Q: What does PBEsol+U give for Br6Cs2Np (space group Fm-3m) (remark: not the ground state)?
A: The average volume per atom is 36.9 Å^3/atom.

Task: estimate the PET-OMat-S (machine-learned potential) result for Al4Co2CuNi (space group Amm2).
Answer: average volume per atom 12.1 Å^3/atom

Task: estimate the r2SCAN result for N2ScY (space group C2/m).
Answer: average volume per atom 13.1 Å^3/atom

Q: What does PBEsol give for SmAgTe2 (space group R-3m)?
A: The average volume per atom is 28.4 Å^3/atom.

Task: estimate the SG4 result for AlAu5NiRu (space group Pmm2).
Answer: average volume per atom 15.3 Å^3/atom

In experiments on CuMnO2 (C2/m), the volume is 11.38 Å³/atom (diffraction).
Q: What does vdW-DF-cx give for CuMnO2 (space group P-1)?
A: The average volume per atom is 11.2 Å^3/atom.

As measured, GeO4Zr (I41/a) has a volume of 10.41 Å³/atom (diffraction).
Task: estimate the PBEsol result for GeO4Zr (space group I4_1/amd).
Answer: average volume per atom 11.7 Å^3/atom

Q: What does SCAN give for AuO2Y (space group P6_3/mmc) (+3% uniaxial strain parallel to [11-20])?
A: The average volume per atom is 16.6 Å^3/atom.

Q: What does PET-OMat-S (machine-learned potential) give for GaIn2Zr3 (space group P4/mmm)?
A: The average volume per atom is 21.1 Å^3/atom.

Task: estimate the PET-MAD-S 1.6 (machine-learned potential) result for Ag2LiPt5 (space group I4/mmm) (-1.5% (001) biaxial strain).
Answer: average volume per atom 15.1 Å^3/atom

Q: What does PBEsol give for ClCs2I3Pb (space group Immm)?
A: The average volume per atom is 47.7 Å^3/atom.

Task: estimate the PBEsol result for Cu3Pt2Rh2 (space group C2/m).
Answer: average volume per atom 13.2 Å^3/atom